Simulation summary

1. C3I3N3 (R-3c), under an applied pressure of 3 GPa: PET-OMat-S+D3(BJ) (machine-learned potential) volume 18.1 Å³/atom
2. C12H6Se6 (C2/c), under an applied pressure of 2 GPa: PET-OMat-S+D3(BJ) (machine-learned potential) volume 12.9 Å³/atom; vs expt.: C12H6Se6 (C2/c) at ambient pressure: volume 16.01 Å³/atom (295 K, diffraction)